Calculated properties

Q: What does SCAN give for hexagonal La2O3 (space group P-3m1)?
A: The bulk modulus is 123 GPa.
Measurements on La2O3 (P-3m1) find a bulk modulus of 113 GPa (A-type hexagonal).

Q: What does HSE06 give for orthorhombic BaSn2S5 (space group Pccn) (on the r2SCAN+rVV10 structure)?
A: The theoretical band gap is 2.51 eV.
As measured, BaSn2S5 (orthorhombic) has a band gap of 2.35 eV (single crystal, approximate value).

Task: estimate the B3LYP result for clinopyroxene CaFeSi2O6.
Answer: energy of formation -2.89 eV/atom
In experiments on it, the formation enthalpy is -2838 kJ/mol (hedenbergite, 298 K).

Task: estimate the PBE result for chalcopyrite AgAlS2 (space group I-42d).
Answer: energy of formation -0.77 eV/atom

Task: estimate the AM05 result for LaIn3 (space group Pm-3m).
Answer: energy of formation -0.52 eV/atom
Measurements on it find a formation enthalpy of -209 kJ/mol (AuCu3 type, 298 K, calorimetry).

Q: What does HSEsol give for orthorhombic RuGa2 (space group Fddd)?
A: The lattice constant a is 4.682 Å, the lattice constant b is 8.089 Å and the lattice constant c is 8.615 Å.
As measured, it has a = 8.19, c = 8.712 Å (orthorhombic TiSi2 type, ceramic, powder XRD, on the paper's own axes).

Q: What does HSE06+D3 give for trigonal BaCu2GeS4 (space group P3121)?
A: The theoretical least direct gap is 2.68 eV.
Measurements on it find a band gap of 2.47 eV (powder).

Q: What does BEEF-vdW give for rock-salt LaN (space group Fm-3m)?
A: The energy of formation is -1.29 eV/atom.
In the lab, it shows a formation enthalpy of -72 kcal/mol (NaCl type).

Q: What does r2SCAN give for orthorhombic LaPt (space group Cmcm)?
A: The cohesive energy is 6.08 eV per atom.

Q: What does OFR2 give for rocksalt vanadium mononitride (space group Fm-3m)?
A: The longitudinal speed of sound is 9.43 km/s, the transverse speed of sound is 5.14 km/s and the Debye temperature is 828 K.
Measurements on VN (Fm-3m) find a Debye temperature of 420 K (B1, calorimetric, computed per mole of metal atoms, not per mole of all atoms, low-temperature specific heat).

Task: estimate the vdW-DF-cx result for rocksalt rubidium iodide.
Answer: isotropic shear modulus 5.23 GPa, isotropic Young's modulus 13.4 GPa, isotropic Poisson's ratio 0.284, elastic constant C11 27.8 GPa, elastic constant C12 1.7 GPa and elastic constant C13 1.7 GPa
In experiments on it, the shear modulus is 5.03 GPa, the Young's modulus is 13 GPa (polycrystal, 298 K), the Poisson's ratio is 0.303 (isotropic average of measured elastic constants), the C11 is 25.57 GPa (cubic, single crystal, 300 K) and the C12 is 3.82 GPa (cubic, single crystal, 300 K).

Q: What does HSE06 give for orthorhombic cadmium orthosilicate (Cd2SiO4) (space group Fddd)?
A: The volume is 12.6 Å³/atom.

Q: What does PBE0 give for L12-ordered CoPt3?
A: The lattice constant a is 3.886 Å.
When it is measured, a = 3.83 Å (cP4).

Q: What does LC-ωPBE give for tetragonal Na2ZnGe2Se6 (space group I4/mcm) (on the r2SCAN+rVV10 structure)?
A: The theoretical least direct gap is 7.24 eV.

Q: What does revPBE+D3 give for alpha-tin monoselenide?
A: The electronic permittivity is 24.8.
Measurements on it find an electronic permittivity of 18 (single crystal, along b, 295 K, far-infrared reflectance).

Q: What does SCAN give for orthorhombic K2CuNbS4 (space group Fddd)?
A: The volume is 26.1 Å³/atom.
When it is measured, the volume is 26.50 Å³/atom (diffraction).

Task: estimate the r2SCAN result for monoclinic germanium phosphide.
Answer: theoretical band gap 1.05 eV
In the lab, it shows a band gap of 0.9 eV.

Q: What does revTPSS give for full-Heusler Ru2MnGe?
A: The spin moment of Mn is 3.00 μB.
In the lab, it shows an ordered moment of 3.8 μB (for Mn, neutron diffraction).

Task: estimate the PBE0 result for orthorhombic bismuth zinc oxyborate (Bi2ZnB2O7) (space group Pba2).
Answer: volume 12.2 Å³/atom
When it is measured, the volume is 12.13 Å³/atom (293 K, diffraction).

Q: What does AM05 give for tetragonal manganese germanium diphosphide (MnGeP2) (space group I-42d)?
A: The lattice constant a is 5.458 Å and the lattice constant c is 10.387 Å.

Q: What does PBE+D3 give for RhSn2 (space group I4/mcm)?
A: The lattice constant a is 6.423 Å and the lattice constant c is 5.678 Å.
Experimentally, it has a = 6.4, c = 5.64 Å (C16, above 500 C form).

Q: What does optB86b-vdW give for B20 FeGe (space group P213)?
A: The lattice constant a is 4.629 Å.
When it is measured, a = 4.7 Å (cubic B20).

Q: What does r²SCAN+D4 give for hexagonal Gd5Si3 (space group P63/mcm)?
A: The energy of formation is -0.74 eV/atom.

Q: What does r2SCAN give for vacancy-ordered double perovskite cesium hexaiodotellurate?
A: The energy of formation is -0.95 eV/atom.

Task: estimate the rVV10 result for tetragonal barium manganese arsenide (BaMn2As2) (space group I4/mmm).
Answer: energy of formation -0.61 eV/atom

Task: estimate the SCAN result for rhombohedral PtTe (space group R-3m).
Answer: lattice constant a 3.933 Å and lattice constant c 20.569 Å
Experimentally, it has a = 3.961, c = 19.815 Å (ZrCl-type rhombohedral, 200 K, hexagonal setting, single crystal x-ray diffraction).

Q: What does revPBE+D3 give for monoclinic Li2In2GeSe6 (space group Cc)?
A: The volume is 24.4 Å³/atom.
Measurements on it find a volume of 25.68 Å³/atom (296 K, diffraction).

Q: What does PBEsol give for orthorhombic YAu3 (space group Pmmn)?
A: The volume is 19.1 Å³/atom.

Task: estimate the LDA result for orthorhombic cobalt monoboride (CoB) (space group Pnma).
Answer: volume 7.3 Å³/atom
Experiment gives it a volume of 7.86 Å³/atom (diffraction).

Q: What does LDA give for Yb2CdS4 (space group Fd-3m)?
A: The spin moment of Yb is 0.33 μB.

Q: What does PBE0 give for gadolinium aluminate perovskite (space group Pnma) (remark: in its own antiferromagnetic order)?
A: The net moment is 0.00 μB/atom.

Task: estimate the PBE result for hexagonal Sc2Al (space group P63/mmc).
Answer: energy of formation -0.35 eV/atom